In experiments on CaSn(BO3)2 (R-3), the density is 4.2 g/cm³ (nordenskioldine, dolomite type, measured specific gravity). With DFT-r2SCAN, we obtain for CaSn(BO3)2 [R-3] a crystallographic density D_x of 4.17 g/cm3, a signed distance to the hull of all other phases (positive above) of -16 meV/atom and a cohesive energy per atom of 6.11 eV per atom. With DFT-r2SCAN, we obtain for hexagonal NaRa(CO3)F [P-6] a formation energy of -2.53 eV per atom. Calculations on rhombohedral Li2AlB2 [R-3m] with r2SCAN+rVV10 yield a volume per atom of 12.3 Å³ per atom. Calculations on monoclinic K2HfAs6O12 [P21/c] (temperature: 300) with Boltzmann equation in r2SCAN yield a r2SCAN direction-averaged lattice thermal conductivity κ_L at 300 K of 0.41 W m⁻¹ K⁻¹, a r2SCAN BTE phonon thermal conductivity κ_ph in the direction of poorest heat conduction at 300 K of 0.34 W m⁻¹ K⁻¹, a max/min LTC anisotropy at 300 K (DFT-r2SCAN + BTE) of 1.58, a r2SCAN BTE mode-averaged phonon linewidth normalized by frequency at 300 K of 5.7 % and a relative coherence contribution to the lattice thermal conductivity at 300 K (BTE, r2SCAN) of 44 %. Calculations on löllingite-type RuAs2 with DFT-r2SCAN yield a static dielectric constant ε_0 of 31.7. Calculations on RbCdScTe3 [Cmcm] with DFT-PBEsol yield a formation energy of -0.94 eV per atom. Calculations on beta-BiI with r2SCAN, of the electrons alone yield a linear birefringence of 0.633 and an index of refraction (n) of 2.950. With DFT-r2SCAN, we obtain for cubic Rb2GeBr6 [Fm-3m] a crystallographic density D_x of 4.08 g/cm3, a signed distance to the hull of all other phases (positive above) of 21 meV/atom and a cohesive energy per atom of 2.74 eV per atom. Calculations on tetragonal LaCuOI2 [P4/nmm] with DFT-HSE06 yield a theoretical direct band gap of 3.26 eV. With DFT-r2SCAN, we obtain for monoclinic LiMg2TcN4 [Pc] a formation energy of -0.70 eV per atom. Measurements on Na2WO4 (cubic spinel, Fd-3m) find a highest zone-centre phonon of 925 cm⁻¹ (powder, 300 K, Raman spectroscopy). With DFT-r2SCAN, we obtain for orthorhombic Na2WO4 [Fddd] (remark: without LO-TO splitting) a top zone-centre optical mode of 950 cm⁻¹. Calculations on orthorhombic GaTeBr [Pnnm] with r2SCAN+rVV10 yield a conduction-band density of states effective mass of 1.22 m0, a minimum directional electron effective mass of 0.22 m0, a maximum directional electron effective mass of 2.36 m0, an energy separation to the next conduction band at the CBM of 0.20 eV, a DOS effective mass m_d* for holes of 0.96 m0 and an effective hole mass m_h* along the direction of smallest mass of 0.41 m0. With DFT-r2SCAN, we obtain for K2Zn(CO3)2 [C2/m] a volume per atom of 12.0 Å³ per atom. With r2SCAN+rVV10, we obtain for triclinic WOBr3 [P-1] (remark: without LO-TO splitting) a top zone-centre optical mode of 484 cm⁻¹. Calculations on orthorhombic Cs2CuAuS3 [Pmma] with DFT-r2SCAN yield a volume per atom of 37.5 Å³ per atom. With r2SCAN+rVV10, we obtain for orthorhombic Cs2CdGe4 [Imm2] (gap: own, wavelength: 1550, thickness: 500) an optical anisotropy Δn (1550 nm) of 0.766. Calculations on NiMn4S5 [I4/m] with r2SCAN+rVV10 yield a magnetic moment of 0.00 Bohr magnetons per atom. Calculations on orthorhombic Ti3Ru2CuSb3 [Imm2] with DFT-r2SCAN yield a volume per atom of 18.8 Å³ per atom. Calculations on Li2CoO3 [Fddd] with r2SCAN+U yield a volume per atom of 7.9 Å³ per atom. With DFT-r2SCAN, we obtain for rhombohedral BiSn2Te2 [R-3m] a crystallographic density D_x of 7.07 g/cm3, a signed distance to the hull of all other phases (positive above) of 60 meV/atom, a cohesive energy per atom of 2.82 eV per atom and an electronic DOS g(E_F) of 0.05 per eV per atom. With r2SCAN with spin-orbit coupling, we obtain for hexagonal Na4AgAuBi2 [P-6m2] an E_inv (r2SCAN, negative for inverted bands) of -3.76 eV. With r2SCAN+U+rVV10, averaged at 300 K, we obtain for cubic Cs2NiVBr6 [Fm-3m] a mean hole effective mass m_h* of 3.47 m0. Calculations on cubic LuScAl2 [Fm-3m] with linear response in PBEsol yield an electron-phonon coupling constant λ of 0.23. With r2SCAN+rVV10 with independent particles and HSE06's gap, we obtain for CuZnAsSe4 [I-4] an independent-particle electronic dielectric constant of 10.79, a spread in the absorption edge across light polarizations of 0.13 eV and an optical absorption coefficient α at 589 nm of 43.84 per μm. Calculations on monoclinic ZrCl3 [C2/m] with r2SCAN+rVV10 yield a static dielectric constant ε_0 of 6.4. Calculations on AgAuCl4 [C2/c] with r2SCAN+rVV10 yield a frequency of the highest optical mode at q = 0 neglecting LO–TO splitting of 349 cm⁻¹, a ν (strongest Raman line) of 327 cm⁻¹, a scattering efficiency S of the strongest band at Raman shifts above 50 cm⁻¹ of 14939.2 10⁻⁹ per cm and steradian, a total Raman scattering efficiency above 50 cm⁻¹ (excluding LO modes) of 26950.6 10⁻⁹ per cm and steradian and an area of the strongest Raman peak normalized to the total area above 50 cm⁻¹ (LO phonons omitted) of 55 %. With DFT-r2SCAN, we obtain for monoclinic BeHSCl [Cc] a theoretical direct band gap of 5.26 eV. Calculations on Ca2ScSbO6 [R3] with DFT-r2SCAN yield a static dielectric constant ε_0 of 20.6. Calculations on trigonal Li4CdB4 [P-3m1] with DFT-r2SCAN yield a crystallographic density D_x of 2.71 g/cm3, a signed distance to the hull of all other phases (positive above) of 57 meV/atom, a cohesive energy per atom of 3.76 eV per atom and an electronic DOS g(E_F) of 0.15 per eV per atom. With DFT-PBEsol, we obtain for monazite-type BiPO4 [P21/c] a magnetic moment of 0.00 Bohr magnetons per atom. With DFT-PBEsol, we obtain for tetragonal AgO [P42/mmc] an electron-phonon resistivity at 300 K of 77.1 μΩ cm. With DFT-PBEsol, we obtain for tetragonal RbCu4TeS2 [P4/mmm] a phonon-limited electrical resistivity at 300 K in the lowest-resistivity direction of 24.65 μΩ cm, an electrical resistivity anisotropy ratio (max/min) of 13.45, a phonon-limited electrical resistivity at 77 K from the Ziman formula of 6.79 μΩ cm, a phonon-limited temperature coefficient of resistivity α (300 K) of 0.35 % per K, a τ_Drude(300 K) of 19.0 fs and a PBEsol plasma energy of 2.69 eV.